Simulation summary

In experiments on Cu2HgI4 (I-42m), the volume is 32.45 Å³/atom (diffraction). Calculations on β-Cu2HgI4 [I-42m] with DFT (LDA) yield a volume of 30.3 A^3/atom.

With MACE-MPA-0+D3(BJ) (machine-learned potential), we obtain for BiSb3Si4O14 [R-3m, no. 166] a volume of 10.7 A^3/atom.

With MACE-MPA-0 (machine-learned potential), we obtain for SnPbO2Se [I4mm, no. 107] (at 9 gigapascals) a volume of 16.0 A^3/atom.

Calculations on Y4LaAs5 [R-3m, no. 166] with DFT-PBE yield a volume of 25.7 A^3/atom.

With DFT-r2SCAN, we obtain for CdHgSTe [R3m, no. 160] (at 2 gigapascals) a volume of 29.4 A^3/atom.

Calculations on ZrTiSi2 [Pmc21] with PET-OMat-S (machine-learned potential) yield a volume of 16.4 A^3/atom.

As measured, CuO (C2/c) has a volume of 10.13 Å³/atom (diffraction). With DFT-PBE, we obtain for CuO [P42/mmc, no. 131] a volume of 11.2 A^3/atom.

With DFT-PBEsol, we obtain for TiVO4 [Cmmm] (+0.5% uniaxial strain along [001]) a volume of 10.0 A^3/atom.

Calculations on Hf2CaBaO6 [P4/mmm, no. 123] with DFT (LDA) yield a volume of 13.5 A^3/atom.

When unstrained Ti3Au (Pm-3n) is measured, the volume is 16.54 Å³/atom (diffraction). Calculations on beta-Ti3Au [Pm-3n] (+0.8% biaxial strain in the (001) plane) with DFT-PBEsol yield a volume of 16.1 A^3/atom.

With DFT (LDA), we obtain for AlZrB4 [Pmmm, no. 47] a volume of 9.1 A^3/atom.

As measured, VPbO3 (P4mm) has a volume of 13.45 Å³/atom (90 K, diffraction). With DFT-PBEsol, we obtain for tetragonal perovskite VPbO3 (AFM, alternating (100) planes) a volume of 13.3 A^3/atom.

Calculations on Ga5In2N2Sb5 [Cm, no. 8] with PET-OMAD-S (machine-learned potential) (remark: doubtful: it relaxed to a cell whose proportions differ from the given one's by over 8%) yield a volume of 21.5 A^3/atom.

With DFT-PBE, we obtain for V3Sb2 [R-3m] (-1% biaxial strain in the (0001) plane) a volume of 17.8 A^3/atom.

Calculations on ZrMoP [P-62m] with MACE-MPA-0 (machine-learned potential) yield a volume of 15.9 A^3/atom.

With DFT-r2SCAN, we obtain for Cu6SeO5 [P3m1, no. 156] (at 1.5 gigapascals) a volume of 12.3 A^3/atom.